First-principles data

DFT (PBEsol) run on AlRu (P63/mmc) finished: elastic-constant Debye temperature TD = 517.4 K
DFT (PBEsol) run on 3C-SiC (F-43m) finished: volume per atom = 10.3 A^3/atom [experiment: volume = 10.35 Å³/atom (diffraction)]
DFT (PBEsol) run on zinc-blende InP (F-43m), -1.5% uniaxial strain along [001] finished: calculated bandgap = 0.52 eV [experiment: unstrained InP (cubic (-43m), F-43m): band gap = 1.35 eV]
DFT (PBEsol) run on NiCuAl2 (P4/mmm) finished: electronic density of states near the Fermi level (within about 0.2 eV) = 0.222 states/eV per atom, mean Fermi velocity ⟨vF⟩ = 9.342 10⁵ m/s, G_VRH = 69.40 GPa, modulus of elasticity (Hill average) = 180.7 GPa, C11 = 200.2 GPa, C12 = 128.1 GPa
PET-MAD-S 1.6 (machine-learned potential) run on PbFCl-type LaSF, (001)-plane biaxial strain: +1.5% finished: average κL at 300 K = 3.830 W m-1 K-1, lattice contribution to the thermal conductivity normal to the c axis at 300 K = 3.895 W m-1 K-1, c-axis phonon thermal conductivity κph at T = 300 K = 3.702 W m-1 K-1, isotopically pure lattice thermal conductivity κ_pure at 300 K, averaged over x, y and z = 3.835 W m-1 K-1
PBEsol+D3(BJ) run on K8Te3Se (Pm-3m) (remark: doubtful) finished: reciprocal of the direction-averaged inverse hole effective mass = 2.411 m₀
DFT (LDA) run on KYS2 (R-3m) finished: lowest optical phonon frequency at Γ (imaginary shown as negative) = 115.2 1/cm
DFT (PBEsol) run on rhombohedral LaOF (R-3m) finished: reciprocal of the direction-averaged inverse hole effective mass = 2.158 m₀
DFT (r2SCAN) run on ScAl2N3 (I-4m2), uniaxial ε_[110] = -1.5%, ε⊥ = 0 finished: calculated minimum direct band gap = 2.929 eV
DFT (PBEsol) run on Sr2N (R-3m), with the lattice vectors of Ca2N finished: average nearest-neighbor distance = 2.478 angstrom, average distance from the Sr site to its 3 nearest neighbors = 2.478 angstrom
DFT (PBEsol) run on YLuCo6B4 (P6/mmm) finished: formation energy = -0.58 eV/atom
PBEsol+D3(BJ) run on CuZn2O3 (I4/mmm) finished: calculated bandgap = 0.00 eV
MEAM (force field) run on Pt2Al3 (P-3m1), (0001)-plane biaxial strain: +3% finished: volume per atom = 16.9 A^3/atom
DFT (PBEsol) run on Ta2VB6 (R-3m) finished: formation energy = -0.72 eV/atom
DFT (PBE) run on CdO (Fm-3m) finished: volume per atom = 13.5 A^3/atom [experiment: volume = 12.94 Å³/atom (diffraction)]
DFT (PBEsol) run on CdGeN2 (R-3m) finished: formation energy = 0.23 eV/atom